First-principles data

trigonal LuInGa2N4 (P3m1) | PBEsol | formation energy from the elements -0.60 eV/atom
monoclinic Y4PAsBi2 (P2/m) | r2SCAN | formation energy from the elements -1.46 eV/atom
orthorhombic SnGeSSe (Pmn21) | LDA | formation energy from the elements -0.36 eV/atom
tetragonal SrAg2S2 (I4/mmm) | PET-OMAD-S+D3(BJ) (machine-learned potential) | formation energy from the elements -0.93 eV/atom
cubic LiScNiSn (F-43m) | PBEsol | formation energy from the elements -0.66 eV/atom
ZrTaWMo (Pm) | PET-OMat-S (machine-learned potential) | formation energy from the elements 0.06 eV/atom
rhombohedral Sc4PdNi2Cu (R-3m) | GAM | formation energy from the elements -0.37 eV/atom
tetragonal BaPbTi2O6 (P4mm) | r²SCAN+rVV10 | formation energy from the elements -3.04 eV/atom
rhombohedral CsCu4P3 (R-3m) | r²SCAN+D3(BJ)-ATM | formation energy from the elements -0.15 eV/atom
cubic Sr2Au (Fm-3m) | r²SCAN+SOC | formation energy from the elements -0.55 eV/atom
hexagonal InGaAlN3 (P63mc) | r2SCAN | formation energy from the elements -0.69 eV/atom
tetragonal CsNaIn2Si2 (P4mm) | r2SCAN | formation energy from the elements -0.01 eV/atom
rhombohedral CsKIn2Cl6 (R3) | MACE-MPA-0 (machine-learned potential) | formation energy from the elements -1.56 eV/atom
monoclinic RbO2Cl (C2/c) | PBEsol | formation energy from the elements -0.75 eV/atom
orthorhombic ZrSi2C3 (Imm2) | PBEsol | formation energy from the elements -0.05 eV/atom
orthorhombic NbWIr2 (Pmmm) | SCAN (remark: doubtful: it includes the strain energy of another functional's geometry) | formation energy from the elements -0.51 eV/atom
Pt3Se2 (R32) | HSE06 (remark: doubtful: it includes the strain energy of another functional's geometry) | formation energy from the elements -0.18 eV/atom
ferroelectric LiTaO3 | HSE06 | formation energy from the elements -2.83 eV/atom; vs observed: formation enthalpy = -1416 kJ/mol (rhombohedral, powder, 298 K, oxide melt solution calorimetry with thermochemical cycle)
triclinic CdNSe2S (P-1) | HSE06+D3(BJ) | formation energy from the elements 0.18 eV/atom
monoclinic TaWMoP3 (Cm) | HSE06 (remark: doubtful: it includes the strain energy of another functional's geometry) | formation energy from the elements -0.74 eV/atom
monoclinic Ir4Tl4AlB (C2/m) | r²SCAN+D3(BJ) | formation energy from the elements 0.01 eV/atom
YAu2 (I4/mmm) | PBEsol | formation energy from the elements -0.87 eV/atom; vs observed: formation enthalpy = -253.8 kJ/mol (high-temperature direct synthesis calorimetry)
tetragonal Ti2PdCu (P4/mmm) | r²SCAN+rVV10 (remark: doubtful: it includes the strain energy of another functional's geometry) | formation energy from the elements -0.27 eV/atom
cubic Fe7Ni (Im-3m) | HSE06 | formation energy from the elements -0.09 eV/atom
monoclinic BaAu2SnS2Se2 (C2) | vdW-DF3-opt1 (remark: doubtful: it includes the strain energy of another functional's geometry) | formation energy from the elements -0.76 eV/atom
CdPbSn2Te4 (P2/m) | PET-OMAD-S (machine-learned potential) | formation energy from the elements -0.30 eV/atom
hexagonal NaSe (P63/mmc) | OFR2 | formation energy from the elements -0.89 eV/atom; vs observed: formation enthalpy = -1.005 eV/atom (reaction calorimetry in liquid ammonia)
tetragonal Ba2AgCuS4 (P4/mmm) | PET-OMAD-S (machine-learned potential) | formation energy from the elements -1.09 eV/atom
rhombohedral SnPb3Se3Te (R3m) | HSE06 | formation energy from the elements -0.40 eV/atom
orthorhombic Hg3PbS3Te (Pmn21) | AM05 (remark: doubtful: it includes the strain energy of another functional's geometry) | formation energy from the elements -0.18 eV/atom
tetragonal Y4N3 (I4/mmm) | LDA | formation energy from the elements -1.77 eV/atom
triclinic Al5Ge3 (P1) | MS-PBEl (remark: doubtful: it includes the strain energy of another functional's geometry) | formation energy from the elements 0.13 eV/atom